| crystal | space group | case | method | remark | result | lab value |
|---|---|---|---|---|---|---|
| Mg₄AlSb | R-3m, #166 | neutral Mgᵢ defect, 24-atom cell | SCAN | doubtful | DOS near EF (about ±0.4 eV) 0.244 states/eV per atom | - |
| TaNbW₂S₈ | - | 2D form | WC | - | DOS near EF (about ±0.4 eV) 0.422 states/eV per atom | - |
| MnPS₃ | C2/m, #12 | 2D form, 1 layer | rev-vdW-DF2 | not the ground state | ΔHf -0.40 eV per atom | - |
| AlN | P-6m2, #187 | - | rVV10 | - | cell volume per atom 12.9 Å³ per atom | AlN (P63mc): volume 10.43 Å³/atom (diffraction) |
| FeSbO₄ | Cmmm, #65 | - | r2SCAN+rVV10 | - | maximum atom-resolved spin moment 3.940 Bohr magnetons | - |
| Cu₄Zn (110) | I4/m, #87 | 12.3 Å film | DFT-PBE | - | DOS near EF (about ±0.2 eV) 0.316 states/eV per atom | - |
| Co₃Al₂Fe | P-3m1, #164 | - | PET-OMat-S (machine-learned potential) | - | G_Hill 100.0 GPa; E_Hill 253.4 GPa; highest Gamma-point phonon wavenumber of the calculated cell 354.4 cm⁻¹; mixing energy relative to CoAl and CoFe in the Pm-3m structure -4.143 meV/atom; Poisson's ratio (Voigt–Reuss–Hill average) 0.267; longitudinal sound velocity vl (polycrystalline) 6.774 km s⁻¹ | - |
| SrPb₂Al₃Ge₃H₃ | R3, #146 | - | DFT-r2SCAN | - | ΔHf -0.11 eV per atom | - |
| NbSnS₂ | P6₃/mmc, #194 | Mn_{Sn} defect, 1 in 8 | DFT-PBEsol | - | substitution energy E_sub 1.08 eV | - |
| sinoite (Si₂N₂O) | - | (110) facet, 18.9 Å film | DFT-r2SCAN | - | γ_surf 2.05 J/m^2 | - |
| CoCuGe2 | Pmn21 | (100) surface, 5.2 Å film | DFT-r2SCAN | - | DOS near EF (about ±0.2 eV) 0.499 states/eV per atom | - |
| TiZrCN | P4/mmm | - | DFT-r2SCAN | - | lattice constant a 3.206 angstrom; lattice parameter c 4.435 angstrom | - |
| L12 NiPt₃ | - | neutral Ni_{Pt} defect, 32-atom cell | DFT-HSE06 | doubtful: the k-mesh, or the interpolation on it, may be too coarse | net spin magnetic moment per cell 20.99 Bohr magnetons; maximum atom-resolved spin moment 1.559 Bohr magnetons | - |
| HfSeTe | P3m1, #156 | 2D form, 4 layers | MS2 | - | DOS near EF (about ±0.2 eV) 0.203 states/eV per atom | - |
| HgPb₂Sn | Cm, #8 | - | DFT-PBEsol | - | lattice constant a 6.056 angstrom; b 3.410 angstrom; lattice parameter c 10.78 angstrom; mass density 11.08 g/cm3; average nearest-neighbor distance 3.193 angstrom; conventional-cell β 98.98 degrees | - |
| cotunnite-type ZrO2 | Pnma | (001) surface, 12.9 Å film | DFT-PBEsol | - | EA 4.28 eV | ZrO2 (phase not stated): electron affinity 2.07 eV |
| chalcopyrite AgAlS2 | I-42d | Ga substituting for Al, 1 in 8 | DFT-r2SCAN | - | lattice constant a 5.727 angstrom; lattice parameter c 10.34 angstrom; average bond length at the dopant site (4 nearest neighbors) 2.284 angstrom; volume change per atom 0.189 % | - |
| cubic BaZrO3 | Pm-3m | - | PBE0 | - | calculated Eg 5.37 eV | band gap 5.33 eV (cubic perovskite) |
| LaYAl₂O₆ | R32, #155 | Cd_{Al} defect, 1 in 8 | DFT-PBEsol | - | lattice constant a 5.369 angstrom; lattice parameter c 13.12 angstrom; average bond length at the dopant site (6 nearest neighbors) 2.152 angstrom; volume change per atom 4.357 % | - |
| Ti₂WMoS₈ | P3m1, #156 | Cl_{S} defect (site 5 of 8), 1 in 24 | GFN1-xTB (tight binding) | doubtful: it relaxed to a cell whose proportions differ from the given one's by over 8% | DOS near EF (about ±0.4 eV) 0.340 states/eV per atom | - |
| NiPt (10-10) | R-3m, #166 | 3.9 Å film | PET-OMat-S (machine-learned potential) | - | γ_surf 1.94 J/m^2 | - |
| Cd₂AlGa₃S₈ | C2, #5 | - | DFT-PBEsol | - | cell volume per atom 22.1 Å³ per atom | - |
| CdHgSe2 | P3m1 | (11-20) surface, 4.3 Å film | DFT-PBE | - | ionisation energy 5.58 eV | - |
| YLuTaNbO₈ | P2, #3 | - | MACE-MPA-0 (machine-learned potential) | - | incompressibility 126 GPa | - |
| HfZrS₂Se₂ | P3m1, #156 | under +1% of biaxial strain in the (0001) plane | PBE+D3(BJ) | - | lattice constant a 3.709 angstrom; lattice parameter c 11.76 angstrom | - |
| Pd₂GeSi (100) | P2₁, #4 | 14.8 Å film | PW91 | - | work function 4.51 eV | - |
| AlBN₂ | Pm, #6 | neutral Nᵢ defect, 32-atom cell | DFT (LDA) | - | calculated widest DOS gap near the Fermi level EF 1.613 eV; calculated E_gap (HOMO-LUMO) 0.219 eV | - |
| HfZrO₂STe | P2₁, #4 | - | DFT-PBE | doubtful: it includes the strain energy of another functional's geometry | ΔHf -2.22 eV per atom | - |
| FePt2Ni | Pmm2 | - | DFT-PBE | - | DOS near EF (about ±0.4 eV) 0.886 states/eV per atom; spin polarization near the Fermi level -48.57 %; maximum atom-resolved spin moment 2.958 Bohr magnetons | - |
| In | - | (0001) film, about 14 Å thick, with Ag for the outermost In | DFT (LDA) | doubtful | DOS near EF (about ±0.2 eV) 0.317 states/eV per atom | - |
| InCl | Cmcm | (001) surface, 15.8 Å film | DFT-PBE | - | ionisation energy 5.12 eV | - |
| Ge₆SnSi | Pm, #6 | - | DFT-PBE | doubtful: it includes the strain energy of another functional's geometry | ΔHf 0.07 eV per atom | - |